Computed values

Formula, Space group, Case, Functional, Result, experiment
CsRbWF6, "P3m1, #156", -, r2SCAN+rVV10, average DOS within approximately ±0.2 eV of the Fermi level 1.556 states/eV per atom, -
HfSeTe, "P3m1, #156", at 1.5 GPa, rVV10, average DOS within approximately ±0.2 eV of the Fermi level 0.211 states/eV per atom; Fermi velocity averaged over the Fermi surface 3.539 10⁵ m/s, -
LuBi3O4Br4, "I4mm, #107", -, SevenNet-l3i5+D3(BJ) (machine-learned potential), polycrystalline shear modulus in the Voigt-Reuss-Hill approximation 21.78 GPa; isotropic Young's modulus in the Voigt–Reuss–Hill (VRH) scheme 54.85 GPa; ω_max(Γ) of the simulation cell 545.3 1/cm; alloy formation enthalpy from the P4/nmm parent compounds LuOBr and BiOBr 7.906 meV per atom; polycrystalline Poisson's ratio ν (Hill average) 0.259, -
barium peroxide, "Immm, #71", -, HISS, V/N 18.1 Å³/atom, BaO2 (I4/mmm): volume 16.33 Å³/atom (diffraction)